Computed values

Ba₃Mn₂As₂Te₂ in R3̄m, #166 by r²SCAN+rVV10 → bulk modulus K 42 GPa
BaHf₅Sn₃ in Pmmn, #59 by r2SCAN → calculated band gap 0.0 eV
TeO2 in P212121 by a learned potential, harmonic, on a structure that the potential relaxed and DFT didn't → wavenumber of the lowest-lying q = 0 optical phonon computed with an ML potential (negative for an unstable mode) 40 1/cm, MLIP highest zone-center phonon frequency without the non-analytical correction 800 1/cm, lowest cell-doubling zone-boundary phonon frequency (MLIP, imaginary modes shown as negative) -11 1/cm, most negative phonon frequency (MLIP, 0 if no imaginary modes) -11 1/cm, phonon ω_max (MLIP) 842 1/cm [lab value: TeO2 (P41212): highest zone-centre phonon = 786 cm⁻¹ (at 85 K, by Raman scattering, on a single crystal)]
Sr₂Y₂Se₅ in Cmcm, #63 by r2SCAN → crystallographic density D_x 4.76 g/cm3, energy relative to the most stable decomposition products 32 meV atom⁻¹, cohesive energy of the solid 4.98 eV atom⁻¹
FeCN₃H₆S₂ in C2/c, #15 by r²SCAN+rVV10 → net magnetization 0.0 μ_B/atom
Mn₂Au₂Te in C2/m, #12 by r²SCAN+rVV10 → crystallographic density D_x 9.49 g/cm3, energy relative to the most stable decomposition products 169 meV atom⁻¹, cohesive energy of the solid 3.65 eV atom⁻¹, DOS(E_F) 0.19 per eV per atom
PbZn(OH)6 in R-3 by r²SCAN+rVV10 → calculated band gap 1.9 eV
Co₂Rh₄Be₃Al₂ in I4mm, #107 by r2SCAN → maximum magnetic moment on an individual atom 1.96 μB, saturation magnetisation μ_0M_s 0.00 T, magnitude of the spin polarisation P at the Fermi energy 0.00 %, magnetic energy difference ΔE = E_other − E_FM (lowest-energy other order) -4 meV per magnetic atom
lanthanum sesquioxide in R3̄c, #167 by HSE06 → calculated minimum direct band gap 5.48 eV, calculated SOC-corrected band gap 5.15 eV [lab value: La2O3 (C-form, Ia-3): optical gap = 5.6 eV (film, onset of strong absorption, UV absorption edge); La2O3 (P-3m1): band gap = 5.5 eV (optical edge)]
SrTi2H6 in Pnma by r2SCAN → crystallographic density D_x 3.66 g/cm3, energy relative to the most stable decomposition products 69 meV atom⁻¹, cohesive energy of the solid 3.31 eV atom⁻¹, DOS(E_F) 0.09 per eV per atom
Mo₃Mn (102) surface in P4/mmm, #123 by r2SCAN → electron work function 4.6 eV
Zr₉C in C2/m, #12 by r2SCAN → volume per atom 21 Å^3/atom
strontium monoxide in I4̄3d, #220 by r2SCAN → r2SCAN-calculated ε_inf 3.33 [lab value: SrO (NaCl type, Fm-3m): electronic permittivity = 3.31]
HfWO₅ in P1̄, #2 by HSE06+D3 → calculated band gap 4.5 eV
LiAg2VO4 in I4/mmm by r2SCAN → crystallographic density D_x 4.95 g/cm3, energy relative to the most stable decomposition products 155 meV atom⁻¹, cohesive energy of the solid 4.46 eV atom⁻¹, DOS(E_F) 0.12 per eV per atom
Ti₃W₅Ru₂ in P4/mmm, #123 by r2SCAN → formation energy from the elements -0.4 eV atom⁻¹